First-principles data

compound	space group	system	theory	remark	theoretical band gap [eV]	lab value
HfCrSi$_{2}$C$_{4}$	P3m1	-	r2SCAN+SOC	-	0.00	-
L12 TiCo3	Pm-3m	+1.5% biaxial strain in the (001) plane, other dimensions held	rSCAN	doubtful	0.00	-
Ba$_{2}$SbBr	R$\bar{3}$m	-	DD-RSH-CAM	-	1.90	-
Mg$_{2}$CaBN$_{3}$	P6$_{3}$/mmc	-1.5% biaxial strain in the (0001) plane	SOGGA	-	0.00	-
Ga$_{5}$P$_{3}$As$_{2}$	Cm	at 1 GPa	DFT-HSE06	-	2.08	GaAs0.4P0.6 (alloy, F-43m) at ambient pressure: band gap = 2.1 eV (300 K)
ScAlN2	I41/amd	at 12 GPa	DFT-PBEsol	-	0.75	-
CaHfGeO5	C2/c	+3% biaxial strain in the (001) plane	DFT-HSE06	-	5.40	-
rutile-type ZrO2	P42/mnm	-	HSE12s	-	5.51	ZrO2 (phase not stated): band gap = 5.8 eV (indirect)
HPbSeCl	C2/m	+3% biaxial strain in the (001) plane, other dimensions held	DD-r2SCANH+SOC	-	2.79	-
Al2AsSb	R3m	-1% uniaxial strain along [11-20]	vdW-DF-cx	-	0.52	-
Pb2SeTe	P3m1	at 0.5 GPa	WC	-	0.80	PbSe0.5Te0.5 (alloy, Fm-3m) at ambient pressure: band gap = 0.3 eV (300 K, optical gap)
Co$_{4}$SnSi$_{7}$	P$\bar{4}$3m	-	DFT-HSE06	-	0.00	-